DFT results

Crystal; Space group; Case; measured; Functional; Remark; Result
(100) Hf2Zr2CN surface; Cmmm; thickness t = 11.3 Å; -; HSE06; -; electronic density of states near the Fermi level (within about 0.2 eV) 0.518 states/eV per atom
W2Se3Te; P2/m; two-dimensional crystal, 1-layer slab; -; sX-LDA; doubtful; IP 5.72 eV
1T-SiTe2; P-3m1; point defect Re_Si, substituted fraction x = 1/9; -; OFR2; -; electronic density of states near the Fermi level (within about 0.4 eV) 0.547 states/eV per atom
Ca2TiRh4As3; P-4m2; point defect Rh_As⁰ (5-fold site), supercell of 30 atoms; -; r2SCAN; -; electronic density of states near the Fermi level (within about 0.4 eV) 0.553 states/eV per atom
Cu7Ge; Fm-3m; point defect Ge_Cu⁰ (next to 12 Cu), supercell of 32 atoms; -; r2SCAN; -; "average nearest-neighbor outward relaxation at the defect site 0.018 angstrom; maximum atomic displacement in the host lattice 0.018 angstrom"
AgZn4; I4/mmm; -; -; HSE06; -; electronic density of states near the Fermi level (within about 0.2 eV) 0.231 states/eV per atom
Cu3FeSe4; P-43m; point defect Va_Se⁰, 32-atom cell, μi = μi(pure element); -; r2SCAN; -; defect formation enthalpy ΔHf 2.06 eV
Ruddlesden-Popper Ba2ZrO4; I4/mmm; -; volume 17.16 Å³/atom (diffraction); PET-OMAD-S (machine-learned potential); -; cell volume per atom 16.6 Å³ per atom
(010) Cu2InSeS2 surface; Cc; thickness t = 11.6 Å; -; LDA; -; electronic density of states near the Fermi level (within about 0.2 eV) 0.588 states/eV per atom
ZrTi2V3C6; P-1; point defect Va_Ti⁰, supercell of 24 atoms; -; r2SCAN; -; electronic density of states near the Fermi level (within about 0.4 eV) 0.318 states/eV per atom
Mo3Rh5; Amm2; point defect Rh_Mo⁰ (site 3 of 3), supercell of 32 atoms; -; r2SCAN; -; "average nearest-neighbor outward relaxation at the defect site -0.006 angstrom; maximum atomic displacement in the host lattice 0.052 angstrom"
Sc3S4; P-1; Se substituting for S (4-fold site), 1 in 16; -; PBEsol; -; electronic density of states near the Fermi level (within about 0.4 eV) 0.287 states/eV per atom
(11-20) Ag5Cu surface; P-3m1; thickness t = 8.5 Å; -; LDA (VWN); doubtful: it includes the strain energy of another functional's geometry; E_surf 1.33 J/m2
Ti2TaRh3; P4/mmm; point defect Ti_Rh⁰ (next to 4 Rh and 8 Ti), supercell of 24 atoms; -; PBEsol; -; electronic density of states near the Fermi level (within about 0.4 eV) 0.902 states/eV per atom
SrSbO3; R3; -; -; EV93; doubtful; mh* (harmonic average over directions) 5.387 m_e
Mg2LaSi2; P4/mmm; neutral Si-on-Mg antisite, 40-atom cell; -; optB88-vdW; -; electronic density of states near the Fermi level (within about 0.4 eV) 0.332 states/eV per atom
La3RuTe; C2/m; -; -; r2SCAN; -; electronic density of states near the Fermi level (within about 0.2 eV) 0.604 states/eV per atom
zircon-type TbVO4; -; -; -; r2SCAN; -; theoretical Eg 0.25 eV
(110) Nb2Mo2CN3 surface; P2/m; thickness t = 12.7 Å; -; WC; -; theoretical Eg 0.00 eV
(100) BaCoNiP2 surface; I-4m2; thickness t = 5.7 Å; -; HSE06; doubtful: it includes the strain energy of another functional's geometry; E_surf 0.84 J/m2
Sn4S7Te; Pm; neutral Sn-on-S antisite (site 4 of 7), 24-atom cell; -; rVV10; -; electronic density of states near the Fermi level (within about 0.4 eV) 0.277 states/eV per atom
VWTaC3; P3m1; point defect Ti_V, substituted fraction x = 1/4; -; r2SCAN; -; substitution energy -1.44 eV
KFeAs; P4/nmm; -; -; SCAN+rVV10; -; magnetic moment 0.63 Bohr magnetons per atom
Rh3Cu; C2/m; point defect Va_Cu⁰, 32-site supercell, μ_Cu at the Cu-rich limit; -; r2SCAN; -; defect formation enthalpy ΔHf 1.54 eV
Ba2Cu3Se2O2; I4/mmm; (100) surface, 8.0 Å film; -; vdW-DF2; doubtful; vacuum work function 4.69 eV
ZnGeO3 ilmenite; -; point defect Pd_Zn, substituted fraction x = 1/8; -; PBEsol+DMFT; -; "maximum PM-phase persistent d-shell moment 1.678 Bohr magnetons; largest instantaneous d-shell magnetic moment 1.758 Bohr magnetons"
K3Ta2PbO9; P-3m1; point defect Va_K⁰ (site 2 of 2), supercell of 30 atoms; -; r2SCAN; -; electronic density of states near the Fermi level (within about 0.4 eV) 0.541 states/eV per atom
TaNbP2; Pc; point defect Va_Nb⁰ (site 2 of 2), supercell of 32 atoms; -; r2SCAN; -; "average nearest-neighbor outward relaxation at the defect site -0.014 angstrom; maximum atomic displacement in the host lattice 0.078 angstrom"
VCrMnSi; F-43m; point defect Va_Cr⁰, 32-atom cell, μi = μi(pure element); -; LDA; doubtful: it includes the strain energy of another functional's geometry; defect formation enthalpy ΔHf 1.26 eV
B3Si; Imma; Co substituting for B (site 4 of 4), 1 in 48; -; r2SCAN; doubtful: the cell isn't fully relaxed; substitution energy 2.59 eV
(110) FeCo4Pt5 surface; Pmmm; thickness t = 8.6 Å; -; r2SCAN; -; vacuum work function 4.99 eV
LuTaO4; C2/m; -; LuTaO4 (P2/c): volume 11.92 Å³/atom (diffraction); MACE-MPA-0 (machine-learned potential); -; cell volume per atom 15.0 Å³ per atom